Simulation summary

PbSiSn2 (space group P3m1, No. 156) (at p = 3 GPa) was studied in PET-MAD-S 1.6 (machine-learned potential), where its volume per atom equals 30.9 Å³ per atom.
Within PET-OMat-S (machine-learned potential), Mn6NbTa2V3 (space group Cmmm, No. 65) (biaxially strained by +3% in the (010) plane, cell otherwise fixed) is found to have a lowest optical phonon frequency at Γ (imaginary shown as negative) of 100.6 1/cm.
Within r2SCAN meta-GGA, eta-Mn3N2 (biaxially strained by +3% in the (001) plane, cell otherwise fixed) is found to have an average distance from each atom to its closest neighbor of 1.992 Å, a d_min(Mn–first shell) of 1.934 Å and a longest Mn–neighbour distance in the first coordination sphere of 2.159 Å.
When unstrained AlB2 (hexagonal AlB2-type, P6/mmm) is measured, the highest zone-centre phonon is 980 cm⁻¹ (Raman scattering). AlB2 (space group P6/mmm, No. 191) (+2.4% axial strain along [11-20] at fixed cross-section) was studied in DFT-LDA (remark: doubtful; without LO-TO splitting), where its maximum zone-center phonon frequency (no LO-TO splitting) equals 974 1/cm.
In2Al4AsSb5 (space group P3m1) was studied in mBEEF, where its calculated Eg^dir equals 0.253 eV.
Within DFT (PBEsol), Lu2ZrIn (space group P4/mmm) (on the lattice of Sc2ZrIn) (remark: without LO-TO splitting) is found to have a maximum zone-center phonon frequency (no LO-TO splitting) of 174 1/cm.
Within PET-MAD-S 1.6 (machine-learned potential), Mo2N3V (space group R32, No. 155) is found to have a shear modulus (VRH average) of 147.8 GPa, a polycrystalline Young's modulus (Hill) of 374.1 GPa, a C11 of 461.9 GPa, a C12 of 185.7 GPa, a C13 of 133.4 GPa and a C33 of 573.3 GPa.
BaO6PtW (space group P312, No. 149) was studied in r2SCAN+D3(BJ), where its heat of formation equals -2.02 eV/atom.
Within HSE06 hybrid DFT, AlNbO4 (space group F-43m, No. 216) is found to have an average electron effective mass of 0.69 mₑ.
MgPbPAs (space group I212121) was studied in DFT-LDA, where its volume per atom equals 26.5 Å³ per atom.
Within DFT (PBEsol), HgRb2SnTe4 (space group I-42m, No. 121) is found to have a shear modulus (VRH average) of 8.16 GPa, a polycrystalline Young's modulus (Hill) of 21.18 GPa, a C11 of 29.81 GPa, a C12 of 11.66 GPa and a C13 of 8.38 GPa.
La4N2S3 (space group C2/c, No. 15) (+3% axial strain along [010] at fixed cross-section) was studied in DFT (PBEsol), where its E_strained − E_unstrained equals 9.009 meV atom⁻¹ and its σ (uniaxial, tension positive) equals 3.972 GPa.
Within PET-OMAD-S (machine-learned potential), Ag2AsCuS4 (space group I-4, No. 82) is found to have a heat of formation of -0.13 eV/atom.
GeSe3Sn2 (space group P3m1, No. 156) (biaxial ε∥ = -1.6%, (11-20) plane) was studied in DFT (PBEsol), where its out-of-plane strain normal to (11-20) equals 1.013 %.
Pt3Al (space group P-6m2) was studied in HISS (remark: doubtful), where its mean Fermi speed equals 9.553 10⁵ m/s.
As2Ga4InP3 (space group R3m, No. 160) (with the lattice vectors of InAl4As2P3) was studied in DFT (PBEsol), where its lowest optical phonon frequency at Γ (imaginary shown as negative) equals 43.37 1/cm.